DFT results

β-Si3N4, input structure in space group P63/m; DFT-LDA; volume 10.3 Å3/atom [expt.: volume = 10.39 Å³/atom (150 K, diffraction)]
2H-AgInO2, (0001) in-plane biaxial strain of -1%; DFT (PBE); volume 15.1 Å3/atom [expt.: unstrained AgInO2 (R-3m): volume = 14.63 Å³/atom (diffraction)]
tetragonal CsO2, P = 2 GPa; DFT (PBE); volume 22.3 Å3/atom [expt.: CsO2 (I4/mmm) at ambient pressure: volume = 24.55 Å³/atom (diffraction)]
PtNiSi (F-43m); DFT (PBE); volume 14.7 Å3/atom
CoPt (P63/mmc), non-spin-polarized; DFT (PBEsol); volume 12.7 Å3/atom [expt.: CoPt (P4/mmm): volume = 13.34 Å³/atom (diffraction)]
Zn2SnSiO6 (R3), (0001) in-plane biaxial strain of +1.2%; PET-MAD-S 1.6 (machine-learned potential); volume 10.3 Å3/atom
CuPt-ordered InGaSb2 (R3m); DFT (PBE); volume 33.3 Å3/atom
CrNbS2O10 (P4); CHGNet 0.3.0 (machine-learned potential); volume 11.8 Å3/atom
CdHgAsBr (R3m); PET-OMAD-S (machine-learned potential); volume 30.9 Å3/atom
TiCo6Ge6 (P6/mmm); DFT-LDA; volume 12.3 Å3/atom
AuBr (Fm-3m); revPBE+D3(BJ); volume 22.7 Å3/atom [expt.: AuBr (I41/amd): volume = 27.85 Å³/atom (diffraction)]
Ni5AuSn2 (Amm2), uniaxial strain ε = -3% along [010]; DFT (PBEsol); volume 13.3 Å3/atom
orthorhombic tridymite (SiO2) (C2221); DFT (PBEsol); volume 15.4 Å3/atom [expt.: volume = 15.08 Å³/atom (diffraction)]
Al3As2Sb (P3m1); DFT (PBE); volume 25.7 Å3/atom
NbTi3Si3Ge (Pm); DFT (PBEsol); volume 14.9 Å3/atom
Ni6Si2Ge (P-6), P = 15 GPa; SevenNet-l3i5 (machine-learned potential); volume 10.7 Å3/atom